PBEsol predicts that L12 Pt3Al (at the lattice parameters of Pt3In) (remark: without LO-TO splitting) has a highest-frequency Γ mode without LO–TO splitting of 164 cm⁻¹. MACE-MPA-0 (machine-learned potential) gives orthorhombic GeTiO3 (space group Amm2) (remark: without LO-TO splitting) a highest-frequency Γ mode without LO–TO splitting of 621 cm⁻¹. MACE-MPA-0 (machine-learned potential) gives hexagonal Mn2CoNiGe2 (space group P-6m2) (remark: without LO-TO splitting) a highest-frequency Γ mode without LO–TO splitting of 272 cm⁻¹. PBE gives c-ZrO2 (remark: without LO-TO splitting) a highest-frequency Γ mode without LO–TO splitting of 548 cm⁻¹. As measured, ZrO2 (monoclinic, P21/c) has a highest zone-centre phonon of 757 cm⁻¹ (highest Raman-active mode, Raman spectroscopy). r²SCAN predicts that tetragonal BaSe2 (space group I4/mmm) (remark: without LO-TO splitting) has a highest-frequency Γ mode without LO–TO splitting of 276 cm⁻¹. PBE predicts that In3AsSb2 (space group Imm2) (remark: without LO-TO splitting) has a highest-frequency Γ mode without LO–TO splitting of 197 cm⁻¹. r²SCAN gives rhombohedral RbLaS2 (space group R-3m) (under biaxial strain of -1.2% in the (10-10) plane) (remark: without LO-TO splitting) a highest-frequency Γ mode without LO–TO splitting of 246 cm⁻¹. PET-OMAD-S (machine-learned potential) predicts that rhombohedral SiGe (space group R-3m) (remark: without LO-TO splitting) has a highest-frequency Γ mode without LO–TO splitting of 459 cm⁻¹. Measurements on Si0.5Ge0.5 (diamond-type random alloy, Fd-3m) find a highest zone-centre phonon of 490 cm⁻¹ (film, 300 K, Raman scattering). PBE gives CsCl-type MgAg (remark: without LO-TO splitting) a highest-frequency Γ mode without LO–TO splitting of 196 cm⁻¹. PBEsol gives CdZnSe2 (space group P3m1) (at 2 GPa) (remark: without LO-TO splitting) a highest-frequency Γ mode without LO–TO splitting of 221 cm⁻¹. PBEsol predicts that hexagonal AgCu2Al (space group P-6m2) (remark: without LO-TO splitting) has a highest-frequency Γ mode without LO–TO splitting of 333 cm⁻¹. PET-OMat-S (machine-learned potential) gives CuBiTe2 (space group R3m) (remark: without LO-TO splitting) a highest-frequency Γ mode without LO–TO splitting of 170 cm⁻¹. PBEsol predicts that tetragonal PbTiO3 (remark: without LO-TO splitting) has a highest-frequency Γ mode without LO–TO splitting of 654 cm⁻¹. Experimentally, PbTiO3 (P4mm) has a highest zone-centre phonon of 626.8 cm⁻¹ (tetragonal perovskite, ceramic, 300 K, unpolarised Raman). WC predicts that trigonal Al2AsSb (space group P3m1) (remark: without LO-TO splitting) has a highest-frequency Γ mode without LO–TO splitting of 356 cm⁻¹. MACE-MPA-0 (machine-learned potential) gives tetragonal Ba2TiSnO6 (space group P4/mmm) (remark: without LO-TO splitting) a highest-frequency Γ mode without LO–TO splitting of 669 cm⁻¹. BKS (force field) predicts that orthorhombic tridymite (SiO2) (space group C222_1) (+0.8% uniaxial strain parallel to [100]) (remark: without LO-TO splitting) has a highest-frequency Γ mode without LO–TO splitting of 1267 cm⁻¹. In the lab, unstrained SiO2 (rutile (stishovite), P42/mnm) shows a highest zone-centre phonon of 967 cm⁻¹ (Raman scattering). PBE predicts that a sheet of Sb3GaSe4Te2 (+6% biaxial strain in its plane) (remark: without LO-TO splitting) has a highest-frequency Γ mode without LO–TO splitting of 209 cm⁻¹. PBEsol predicts that ZnHgSSe (space group R3m) (on the lattice of CdHgSSe) (remark: without LO-TO splitting) has a highest-frequency Γ mode without LO–TO splitting of 244 cm⁻¹. PBE gives hexagonal ReO3 (space group P6_322) (under biaxial strain of +3% in the (0001) plane) (remark: without LO-TO splitting) a highest-frequency Γ mode without LO–TO splitting of 841 cm⁻¹. SevenNet-l3i5 (machine-learned potential) gives tetragonal BaAl2TiO6 (space group P4/mmm) (remark: without LO-TO splitting) a highest-frequency Γ mode without LO–TO splitting of 1014 cm⁻¹. PBE+D3(BJ) gives hexagonal WMoS2Se2 (space group P-6m2) (under biaxial strain of +3% in the (0001) plane) (remark: without LO-TO splitting) a highest-frequency Γ mode without LO–TO splitting of 439 cm⁻¹. PET-OMat-S+D3(BJ) (machine-learned potential) predicts that tetragonal ZrTiCo2As2 (space group P-4m2) (remark: without LO-TO splitting) has a highest-frequency Γ mode without LO–TO splitting of 304 cm⁻¹. PBEsol predicts that cubic Na6Se2O8FCl (space group Fm-3m) (remark: without LO-TO splitting) has a highest-frequency Γ mode without LO–TO splitting of 870 cm⁻¹. MACE-MPA-0 (machine-learned potential) gives monoclinic Pt2VPdGe2Si2 (space group Pm) (remark: without LO-TO splitting) a highest-frequency Γ mode without LO–TO splitting of 320 cm⁻¹.